CaMg₂PAs (P3m1) | PBEsol | computed maximum gap around the Fermi energy 1.208 eV | computed ε(lowest unoccupied) − ε(highest occupied) 1.208 eV
HfGeO4 (I41/a) | PBEsol | computed maximum gap around the Fermi energy 4.207 eV | computed ε(lowest unoccupied) − ε(highest occupied) 4.207 eV
BiSbTe (Pnma) | HSE06 | computed maximum gap around the Fermi energy 0.374 eV | computed ε(lowest unoccupied) − ε(highest occupied) 0.374 eV
lutetium(III) telluride (Lu₂Te₃) (R3̄) | HSE06 | computed maximum gap around the Fermi energy 1.649 eV | computed ε(lowest unoccupied) − ε(highest occupied) 1.649 eV
wolframite-type scandium tantalate (P2/c), Ir_Ta, with 25% iridium | r2SCAN | computed maximum gap around the Fermi energy 1.958 eV | computed ε(lowest unoccupied) − ε(highest occupied) 0.167 eV
CuCNS (P63mc) | HSE06 | computed maximum gap around the Fermi energy 3.250 eV | computed ε(lowest unoccupied) − ε(highest occupied) 3.250 eV; vs experiment: band gap 3.6 eV
MgZrSi₂O₇ (C2) | HSE06 | computed maximum gap around the Fermi energy 6.321 eV | computed ε(lowest unoccupied) − ε(highest occupied) 6.321 eV
pyrite-type lead(IV) oxide (Pa3̄), Ge_Pb, with 25% germanium | LC-ωPBE (remark: doubtful) | computed maximum gap around the Fermi energy 5.168 eV | computed ε(lowest unoccupied) − ε(highest occupied) 5.168 eV; vs experiment: undoped PbO2 (β, P42/mnm): optical gap 1.7 eV
PbFCl-type lanthanum fluoride sulfide, P_S, 1-in-8 replacement | PBEsol0 | computed maximum gap around the Fermi energy 1.715 eV | computed ε(lowest unoccupied) − ε(highest occupied) 1.715 eV | cell spin magnetic moment 1 μB | max. atomic spin moment ms 0.622 μB; vs experiment: undoped LaSF (tetragonal, PbFCl type, P4/nmm): optical gap 3.0 eV (diffuse reflectance)
CuCdAlS₃ (Cm), neutral V_S (next to 2 Al, 1 Cd and 1 Cu), supercell size: 36 atoms | PBEsol | computed maximum gap around the Fermi energy 0.543 eV | computed ε(lowest unoccupied) − ε(highest occupied) 0.543 eV
cubic perovskite BZO | evGW@r²SCAN | computed maximum gap around the Fermi energy 5.345 eV | computed ε(lowest unoccupied) − ε(highest occupied) 5.345 eV; vs experiment: band gap 5.0 eV (perovskite, powder, optical spectroscopy)
RbAlS₂ (C2) | revPBE0 | computed maximum gap around the Fermi energy 5.208 eV | computed ε(lowest unoccupied) − ε(highest occupied) 5.208 eV